Calculated properties

## HfZrP2Cl2 [Pm, monoclinic]
PBE+D3(BJ) results
cell volume per atom: 23 Å³ per atom

## PbCl2-type barium chloride
GGA-PBEsol results
cell volume per atom: 28 Å³ per atom
measured: volume = 29.24 Å³/atom (diffraction)

## PbGeO2 [Pc, monoclinic]
rev-vdW-DF2 results
cell volume per atom: 18 Å³ per atom

## GaAlN2 [P-4m2, tetragonal]
LDA results
cell volume per atom: 11 Å³ per atom

## spinel cadmium gallate [Fd-3m, cubic]
MACE-MPA-0+D3(BJ) (machine-learned potential) results
cell volume per atom: 12 Å³ per atom

## YScGaN3 [Imm2, orthorhombic]
GGA-PBEsol results
cell volume per atom: 12 Å³ per atom

## Al12Ag3Au [Im-3m, cubic]
MACE-MPA-0 (machine-learned potential) results
cell volume per atom: 17 Å³ per atom

## GeSiO4 [C2/m, monoclinic]
SevenNet-0 (machine-learned potential) results
cell volume per atom: 10 Å³ per atom